Computed values

PBEsol predicts that BaCa2LaCu (#123) has an in-plane ρλ product of 27.42 10⁻¹⁶ Ω m², a c-axis resistivity–mean free path product of 18.52 10⁻¹⁶ Ω m², a Poisson's ratio (Voigt–Reuss–Hill average) of 0.266, a polycrystalline longitudinal sound velocity of 3.371 km s⁻¹, a transverse acoustic velocity vT in polycrystalline form of 1.903 km s⁻¹ and a Debye temperature from elastic constants of 188.4 K.
r2SCAN gives AgCoSeS (#8) an average nearest-neighbor distance around S (CN = 4) of 2.287 Å and an average nearest-neighbor distance around Se (CN = 4) of 2.402 Å.
rVV10 predicts that InGaSb2Se2 (#6) has a volume per atom of 32.3 A^3/atom.
r2SCAN gives CsRb2MgBr5 (#71) (remark: without LO-TO splitting) a maximum zone-center phonon frequency (no LO-TO splitting) of 227 1/cm.
MS-PBEl predicts that La2Y2PSbBi2 (#10) (+1.2% biaxial strain in the (100) plane) has a DOS near EF (about ±0.2 eV) of 0.144 states/eV per atom.
HSE06 predicts that PtNi5 (#187) (-1.5% biaxial strain in the (0001) plane) has a DOS near EF (about ±0.2 eV) of 0.352 states/eV per atom, a spin polarization near the Fermi level of -36.92 % and a largest local spin magnetic moment μ_spin of 1.153 μB.
r2SCAN+D3(BJ) predicts that VSnSSe3 (#8) (remark: doubtful: the cells may differ in a second way, such as a distortion that only some of them made, so their differences needn't come from the stated change) has a wavenumber of the lowest-lying optical phonon at the Brillouin zone centre (negative if imaginary) of 24.99 1/cm.
PBEsol gives Mg2CdZnTe4 (#111) a single-crystal elastic constant C13 of 34.45 GPa, a single-crystal elastic constant C33 of 53.03 GPa, a single-crystal elastic constant C44 of 19.45 GPa, a Poisson's ratio (Voigt–Reuss–Hill average) of 0.341, a polycrystalline longitudinal sound velocity of 3.553 km s⁻¹ and a transverse acoustic velocity vT in polycrystalline form of 1.747 km s⁻¹.
SevenNet-l3i5+D3(BJ) (machine-learned potential) gives RbGaH4 (#216) (+1% biaxial strain in the (111) plane) an energy relative to the unstrained structure of 0.264 meV atom⁻¹ and a mean biaxial stress (tension positive) of 0.243 GPa.
rSCAN gives zinc(II) oxide a volume per atom of 11.8 A^3/atom. Measurements on it find a volume of 11.90 Å³/atom (293 K, diffraction).
PET-OMAD-S (machine-learned potential) predicts that HfNi5 (Cmmm) (-1.5% biaxial strain in the (100) plane) has a volume per atom of 11.6 A^3/atom.
HSE06 predicts that BaSrAuP (#216) (remark: without LO-TO splitting) has a maximum zone-center phonon frequency (no LO-TO splitting) of 141 1/cm.
PBEsol predicts that CdHg4Zn3Se8 (#160) (remark: without LO-TO splitting) has a maximum zone-center phonon frequency (no LO-TO splitting) of 221 1/cm.
PET-OMAD-S+D3(BJ) (machine-learned potential) predicts that TlMgScI2Br4 (#5) (remark: without LO-TO splitting) has a maximum zone-center phonon frequency (no LO-TO splitting) of 277 1/cm.
r2SCAN gives Pd5Sn (#12) (-1.5% biaxial strain in the (010) plane) a wavenumber of the lowest-lying optical phonon at the Brillouin zone centre (negative if imaginary) of 95.23 1/cm.
rVV10 predicts that Mo4S5Se3 (#8) has an E_f of -0.83 eV atom⁻¹.